With RPBE, we obtain for LiF [Fm-3m] a theoretical VBM–CBM gap of 8.55 eV. Experiment gives it a band gap of 13.6 eV (direct, at zone centre).

Calculations on sphalerite-type cadmium telluride (on the r2SCAN+rVV10 structure) with G0W0@r2SCAN yield a theoretical VBM–CBM gap of 1.83 eV. In the lab, CdTe (F-43m) shows a band gap of 1.45 eV (bulk).

With r2SCANh, we obtain for V4Ba2Te3O18 [C2/c] a theoretical VBM–CBM gap of 4.03 eV.

With SCAN, we obtain for Cu4O3 [I41/amd] a theoretical VBM–CBM gap of 0.84 eV. Experimentally, Cu4O3 (I41/amd) has a band gap of 1.34 eV (film, UV-visible transmission).

Calculations on half-Heusler titanium cobalt antimonide with HSEsol yield a theoretical VBM–CBM gap of 1.48 eV.

With G0W0@HSE06, we obtain for NaScSe2O6 [Pnma] (on the r2SCAN structure) a theoretical VBM–CBM gap of 7.00 eV. Measurements on it find an optical gap of 5.5 eV (298 K, UV-vis diffuse reflectance).

Calculations on lithium metasilicate (Li2SiO3) [Cmc21] with r2SCAN0 yield a theoretical VBM–CBM gap of 8.48 eV.

Calculations on rutile-type manganese difluoride (on the r2SCAN+U structure) with r2SCAN0 yield a theoretical VBM–CBM gap of 6.08 eV. Experiment gives it a band gap of 9.0 eV (rutile).

With revPBE+D3, we obtain for Na2Be4B4O11 [P1] a theoretical VBM–CBM gap of 5.29 eV.

Calculations on CdCeCsSe3 [Cmcm] with r2SCAN+rVV10 yield a theoretical VBM–CBM gap of 1.09 eV. Experiment gives CdCeCsSe3 (Cmcm) a band gap of 2.4 eV (orthorhombic).

Calculations on orthorhombic LaGaO3 [Pnma] (on the r2SCAN structure) with evGW0 yield a theoretical VBM–CBM gap of 6.11 eV. Experimentally, it has a band gap of 4.4 eV (orthorhombic perovskite).

With G0W0@r2SCAN, we obtain for cubic cesium tin trichloride [Pm-3m] (on the r2SCAN+rVV10 structure) a theoretical VBM–CBM gap of 1.87 eV. As measured, CsSnCl3 (Pm-3m) has an optical gap of 2.83 eV (at room temperature, by diffuse reflectance, on a powder).

Calculations on lithium cesium sulfate (CsLiSO4) [Pnma] with r2SCAN+D3 yield a theoretical VBM–CBM gap of 6.22 eV.

With r2SCANh, we obtain for jeppeite (K2Ti6O13) [C2/m] (on the r2SCAN structure) a theoretical VBM–CBM gap of 4.17 eV. In experiments on it, the band gap is 3.5 eV (powder).

Calculations on Li2In2SiS6 [Cc] with optB88-vdW yield a theoretical VBM–CBM gap of 1.99 eV. Measurements on it find a band gap of 3.61 eV (powder).

With B3LYP, we obtain for InRbS2 [C2/c] a theoretical VBM–CBM gap of 3.29 eV.

Calculations on pyrite-type osmium diselenide with vdW-DF2 yield a theoretical VBM–CBM gap of 0.00 eV.

With PBE0, we obtain for cristobalite-type BPO4 [I-4] (on the r2SCAN structure) a theoretical VBM–CBM gap of 10.29 eV.

With G0W0@r2SCAN, we obtain for Rb2TeI6 [Fm-3m] (on the r2SCAN+rVV10 structure) a theoretical VBM–CBM gap of 2.15 eV. As measured, Rb2TeI6 (P4/mnc) has an optical gap of 1.46 eV (300 K, diffuse reflectance).

Calculations on rock-salt lanthanum nitride with HSE yield a theoretical VBM–CBM gap of 0.73 eV.

With r2SCAN, corrected for spin-orbit coupling, we obtain for Hg3Bi2S2Cl8 [C2/m] a theoretical VBM–CBM gap of 2.86 eV. Measurements on it find a band gap of 3.26 eV (optical measurement).

Calculations on tetragonal KO2 [I4/mmm] with PBE+D3 yield a theoretical VBM–CBM gap of 0.00 eV.

With revTPSS, we obtain for bixbyite-type thulium sesquisulfide (remark: 4f levels left out) a theoretical VBM–CBM gap of 2.28 eV. Experiment gives Tm2S3 (cubic) a band gap of 2.43 eV.

With HSE, we obtain for CuF [F-43m] a theoretical VBM–CBM gap of 0.49 eV.

Calculations on calcium tantalum oxynitride (CaTaO2N) [Pmc21] (on the r2SCAN structure) with PBEsol-1/2 yield a theoretical VBM–CBM gap of 3.11 eV. When CaTaO2N (orthorhombic perovskite, Pnma) is measured, the band gap is 2.4 eV (powder, diffuse reflectance).

With r2SCAN+rVV10, we obtain for Ti10SrBa9O30 [P4] a theoretical VBM–CBM gap of 2.24 eV.

With revTPSS, we obtain for copper aluminum telluride (CuAlTe2) [I-42d] a theoretical VBM–CBM gap of 1.37 eV. In experiments on it, the band gap is 2.06 eV.

With HISS, we obtain for triclinic ruthenium tetraphosphide (on the r2SCAN structure) a theoretical VBM–CBM gap of 2.40 eV. When it is measured, the band gap is 0.64 eV (h, triclinic, powder, 400 to 550 K, thermal gap, twice the resistivity activation energy, resistivity vs temperature).

With an optimally tuned hybrid with spin-orbit coupling, we obtain for SnGa4S7 [Pc] (on the r2SCAN structure) a theoretical VBM–CBM gap of 3.77 eV. Experiment gives it a band gap of 3.1 eV (monoclinic).

With r2SCANh, we obtain for zircon-type lutetium orthovanadate (on the r2SCAN structure) a theoretical VBM–CBM gap of 4.19 eV. As measured, LuVO4 (I41/amd) has a band gap of 3.8 eV (single crystal).

Calculations on double perovskite strontium yttrium tantalate with r2SCAN0 yield a theoretical VBM–CBM gap of 6.66 eV. In the lab, Sr2YTaO6 (P21/c) shows a band gap of 4.7 eV (powder, diffuse reflectance).

With revTPSS, we obtain for Nb3CuO8 [P21/c] a theoretical VBM–CBM gap of 0.75 eV. Experimentally, Nb3CuO8 (P21/c) has a band gap of 1.27 eV (powder, optical absorption edge).